When Au4SnGeSb2 in Imma (62% unlike-species pairs, Imma ordering) is calculated with PET-MAD-S 1.6 (machine-learned potential) (remark: doubtful: it relaxed to a cell whose proportions differ from the given one's by over 8%), the frequency of the highest optical mode at Γ in the computed cell is 141.6 cm⁻¹ and the total-energy difference E − E(ordered P2/m) is -1.199 meV atom⁻¹. We ran GGA-PBEsol on MgHfSi2O7 in C2 and found that its photon energy at which the absorption coefficient reaches 10 μm⁻¹ is 5.854 eV, its reflectance at 589 nm is 9.025 %, its refractive index at 589 nm is 1.859, its imaginary part of the refractive index at 589 nm is 0.000, its refractive index at 193 nm is 2.376 and its imaginary part of the refractive index at 193 nm is 0.629. We ran GGA-PBEsol on Pb5Zn2Se3Te4 in Imm2 and found that its lattice constant a is 4.207 Å, its lattice parameter b is 6.219 Å, its lattice parameter c is 30.32 Å, its density is 8.015 g/cm3 and its nearest-neighbor distance averaged over all atoms is 2.932 Å. When Sb4GaP3As2 in Cm is calculated with PET-MAD-S 1.6 (machine-learned potential), the min. optical phonon freq. at Γ (imag. as negative) is 28.37 cm⁻¹. When Sc2SbTe in R-3m is calculated with HSE, the calculated energy band gap is 0.00 eV. We ran HSE on Fe3Rh2PdNi6 in Pmm2 and found that its cell volume per atom is 12.2 Å3/atom. We ran MACE-MPA-0 (machine-learned potential) on Zr3TiO8 in Pmm2 and found that its cell volume per atom is 11.5 Å3/atom. When MoWCoNi2Si4 in C2 (under an applied pressure of 16 GPa) is calculated with r²SCAN+SOC, the density of states N(E) averaged over approximately EF ± 0.4 eV is 0.425 states/eV per atom. When Ga2AlSbSe3 in Cm is calculated with LAK, the calculated energy band gap is 0.65 eV. When ErCoC in P42/mmc (-1.6% uniaxial strain along [100]) is calculated with MACE-MPA-0 (machine-learned potential), the cell volume per atom is 14.5 Å3/atom. When CaScSn6 in P4/mmm is calculated with r²SCAN, the formation energy per atom is -0.30 eV/atom. We ran MGGAC on ZrNiCuIn in F-43m and found that its calculated energy band gap is 0.00 eV. We ran GGA-PBEsol on Ba2In7Sn in P-4m2 (under an applied pressure of 1 GPa) and found that its cell volume per atom is 28.8 Å3/atom. We ran rVV10 on Ba2Sr2PbGeS8 in Pm (remark: doubtful: it includes the strain energy of another functional's geometry) and found that its formation energy per atom is -1.45 eV/atom. We ran r²SCAN on Mg2CdZnO4 in P3m1 (remark: doubtful) and found that its average electronic part of the relative permittivity is 3.771 and its isotropically averaged refractive index n(λ → ∞) is 1.942. We ran rVV10 on HfZrTi2Fe2Ru2 in P-4m2 and found that its density of states N(E) averaged over approximately EF ± 0.2 eV is 0.302 states/eV per atom. We ran SevenNet-0 (machine-learned potential) on Rb2NaFeH6 in P-3m1 and found that its formation energy per atom is -0.21 eV/atom. We ran GGA-PBEsol on Ru2Ge3 in R-3c (+1% (10-10) biaxial strain) (remark: doubtful: the gap is so narrow that the bands may be crossed or inverted) and found that its calculated Eg^dir is 0.227 eV. Experimentally, unstrained Ru2Ge3 (tetragonal (high-temperature), P-4c2) has a band gap of 0.34 eV (high-temperature phase, from resistivity, resistivity vs temperature). When zinc-blende indium(III) nitride is calculated with B3LYP, the cell volume per atom is 16.0 Å3/atom. When InN (P63mc) is measured, the volume is 15.39 Å³/atom (diffraction). When uranium diantimonide (USb2) in P4/nmm (+1% [110] uniaxial strain) is calculated with HSE, the density of states N(E) averaged over approximately EF ± 0.4 eV is 0.325 states/eV per atom and the largest atomic spin magnetic moment is 2.028 μ_B. Experiment gives unstrained USb2 (P4/nmm) an ordered moment of 1.88 μB (for U). When GaBSi4Sb2 in I-4 is calculated with GGA-PBEsol, the density of states N(E) averaged over approximately EF ± 0.2 eV is 0.075 states/eV per atom. When BaMg3Ge8O20 in Pm is calculated with GGA-PBEsol, the cell volume per atom is 10.7 Å3/atom. When SnH3Cl in Cmc2_1 is calculated with PET-OMat-S+D3(BJ) (machine-learned potential), the formation energy per atom is -0.20 eV/atom. We ran MS-B86bl on TaW3S5Te3 in Pm (remark: doubtful: it includes the strain energy of another functional's geometry) and found that its formation energy per atom is -0.49 eV/atom. We ran r²SCAN-L on InYPd5AsP in P4mm and found that its density of states N(E) averaged over approximately EF ± 0.2 eV is 0.416 states/eV per atom. When TlAlPo2 in I4/mcm (+3% (001) biaxial strain) is calculated with rSCAN, the cell volume per atom is 35.7 Å3/atom. When FeNi4Zn3 in P4/mmm (+2% biaxial strain in the (001) plane) is calculated with r²SCAN, the density of states N(E) averaged over approximately EF ± 0.2 eV is 0.472 states/eV per atom, the spin polarisation in the vicinity of the Fermi level is -37.83 % and the largest atomic spin magnetic moment is 3.084 μ_B. When C2H2N2S2 in Pbca is calculated with HISS, the calculated Eg^dir is 4.267 eV. We ran r²SCAN on InAl3As3P in Amm2 and found that its calculated Eg^dir is 1.507 eV. We ran HSEsol on InTe2 in P-3m1 (+1% biaxial strain in the (10-10) plane) and found that its calculated energy band gap is 0.00 eV. When HfAg3 in P4/nmm (using the TiAg3 cell parameters) is calculated with GGA-PBEsol, the density of states N(E) averaged over approximately EF ± 0.2 eV is 0.419 states/eV per atom. We ran LDA on Fe5BSi2 in I4/mcm and found that its magnetic moment per atom is 0.93 μB per atom.